DFT results

Q: What does SevenNet-l3i5 (machine-learned potential) give for NbRuPb2O6 (space group P4/mmm) (remark: without LO-TO splitting)?
A: The top zone-centre optical mode is 693 cm-1.

Q: What does DFT-PBEsol give for NbIn2SbO8 (space group Cm) (remark: without LO-TO splitting)?
A: The top zone-centre optical mode is 885 cm-1.

Task: estimate the DFT-PBEsol result for rock-salt HfC (space group Fm-3m) (remark: without LO-TO splitting).
Answer: top zone-centre optical mode 450 cm-1

Q: What does SevenNet-l3i5+D3(BJ) (machine-learned potential) give for BiLi2Cl5 (space group I4/m) (remark: without LO-TO splitting)?
A: The top zone-centre optical mode is 488 cm-1.

Task: estimate the PET-OMat-S (machine-learned potential) result for a 2D slab of PbSe (uniaxial strain of +1% in the sheet plane, transverse to the shortest primitive vector) (remark: without LO-TO splitting).
Answer: top zone-centre optical mode 165 cm-1

Q: What does DFT (LDA) give for SnO2 (space group P6222) (remark: without LO-TO splitting)?
A: The top zone-centre optical mode is 898 cm-1.
In experiments on SnO2 (rutile (cassiterite), P42/mnm), the highest zone-centre phonon is 773 cm⁻¹ (Raman).

Q: What does PET-OMAD-S (machine-learned potential) give for Sn2GeSi (space group P3m1) (remark: without LO-TO splitting)?
A: The top zone-centre optical mode is 327 cm-1.

Q: What does DFT-PBEsol give for B2 LiMg (space group Pm-3m) (remark: without LO-TO splitting)?
A: The top zone-centre optical mode is 323 cm-1.

Q: What does DFT-r2SCAN give for CsI (space group Fm-3m) (under biaxial strain of +3% in the (001) plane, other dimensions fixed) (remark: without LO-TO splitting)?
A: The top zone-centre optical mode is 64 cm-1.
In the lab, unstrained CsI (Pm-3m) shows a highest zone-centre phonon of 63.71 cm⁻¹ (measured phonon dispersion).

Q: What does PET-MAD-S 1.6 (machine-learned potential) give for Zn2CaPAs (space group P2/m) (remark: without LO-TO splitting)?
A: The top zone-centre optical mode is 287 cm-1.

Q: What does DFT-PBE give for InAgTe2 (space group P-4m2) (remark: without LO-TO splitting)?
A: The top zone-centre optical mode is 164 cm-1.
Experiment gives InAgTe2 (I-42d) a highest zone-centre phonon of 168 cm⁻¹ (far-infrared reflectivity).

Q: What does DFT-r2SCAN give for B2 IrSc (remark: without LO-TO splitting)?
A: The top zone-centre optical mode is 214 cm-1.

Task: estimate the DFT-r2SCAN result for ZrO2 (space group P42/nmc) (at 6 GPa) (remark: without LO-TO splitting).
Answer: top zone-centre optical mode 675 cm-1
Experiment gives ZrO2 (tetragonal, P42/nmc) at ambient pressure a highest zone-centre phonon of 648 cm⁻¹ (powder, Raman spectroscopy).

Q: What does DFT-PBEsol give for ZnCuMgO3 (space group P3m1) (remark: without LO-TO splitting)?
A: The top zone-centre optical mode is 562 cm-1.

Task: estimate the PET-OMat-S (machine-learned potential) result for t-HfO2 (remark: without LO-TO splitting).
Answer: top zone-centre optical mode 659 cm-1
When HfO2 (P21/c) is measured, the highest zone-centre phonon is 773 cm⁻¹ (Raman scattering).

Task: estimate the MACE-MPA-0 (machine-learned potential) result for TiAlSnLaO6 (space group F-43m) (remark: without LO-TO splitting).
Answer: top zone-centre optical mode 769 cm-1

Q: What does MEAM (force field) give for hcp Ir (space group P63/mmc) (under biaxial strain of +2% in the (0001) plane, other dimensions fixed) (remark: without LO-TO splitting)?
A: The top zone-centre optical mode is 262 cm-1.

Q: What does PET-OMat-S (machine-learned potential) give for PtCoRuSi6 (space group P3m1) (remark: without LO-TO splitting)?
A: The top zone-centre optical mode is 362 cm-1.

Task: estimate the PET-OMAD-S+D3(BJ) (machine-learned potential) result for Ga4TeSeS2 (space group P3m1) (remark: without LO-TO splitting).
Answer: top zone-centre optical mode 335 cm-1

Q: What does SevenNet-0 (machine-learned potential) give for Pb3GeSn2 (space group Imm2) (remark: doubtful: it relaxed to a cell whose proportions differ from the given one's by over 8%; without LO-TO splitting)?
A: The top zone-centre optical mode is 180 cm-1.

Task: estimate the WC result for Al2CuLi (space group Fm-3m) (remark: without LO-TO splitting).
Answer: top zone-centre optical mode 427 cm-1

Q: What does DFT (LDA) give for LiIn3 (space group Pm-3m) (remark: without LO-TO splitting)?
A: The top zone-centre optical mode is 224 cm-1.

Task: estimate the revPBE result for hexagonal-diamond Ge (space group P63/mmc) (+1% uniaxial strain along [11-20]) (remark: without LO-TO splitting).
Answer: top zone-centre optical mode 272 cm-1
Experimentally, unstrained Ge (4-layer polytype, P63/mmc) has a highest zone-centre phonon of 299 cm⁻¹ (powder, Raman).

Task: estimate the SevenNet-0 (machine-learned potential) result for Mn2CuO3 (space group I4/mmm) (remark: without LO-TO splitting).
Answer: top zone-centre optical mode 313 cm-1

Q: What does DFT (LDA) give for rock-salt PbTe (space group Fm-3m) (uniaxial strain ∥ [001]: +1.2%) (remark: without LO-TO splitting)?
A: The top zone-centre optical mode is 47 cm-1.
Measurements on unstrained PbTe (rocksalt, Fm-3m) find a highest zone-centre phonon of 31.46 cm⁻¹ (296 K, inelastic neutron scattering).

Q: What does GFN1-xTB (tight binding) give for wurtzite SiGe (space group P63mc) (remark: without LO-TO splitting)?
A: The top zone-centre optical mode is 333 cm-1.
In experiments on Si0.5Ge0.5 (diamond-type random alloy, Fd-3m), the highest zone-centre phonon is 490 cm⁻¹ (film, 300 K, Raman scattering).

Q: What does GFN1-xTB (tight binding) give for AlGa2InAs4 (space group P-4m2) (uniaxial strain ∥ [100]: -1.2%) (remark: without LO-TO splitting)?
A: The top zone-centre optical mode is 334 cm-1.

Task: estimate the PET-OMat-S (machine-learned potential) result for SnSi4Ge5 (space group I-4) (remark: without LO-TO splitting).
Answer: top zone-centre optical mode 387 cm-1

Task: estimate the DFT-PBEsol result for a sheet of BiSbTe3 (+3.2% biaxial strain in its plane) (remark: without LO-TO splitting).
Answer: top zone-centre optical mode 156 cm-1

Q: What does rigid-ion Morse (force field) give for ZnMg2O3 (space group I4/mmm) (uniaxial strain ∥ [100]: -0.8%) (remark: without LO-TO splitting)?
A: The top zone-centre optical mode is 653 cm-1.

Q: What does DFT-PBE give for Cd2MgS3 (space group I-4m2) (remark: without LO-TO splitting)?
A: The top zone-centre optical mode is 337 cm-1.

Q: What does DFT-PBE give for ScAlN2 (space group P3m1) (-1.5% biaxial strain in the (0001) plane) (remark: without LO-TO splitting)?
A: The top zone-centre optical mode is 668 cm-1.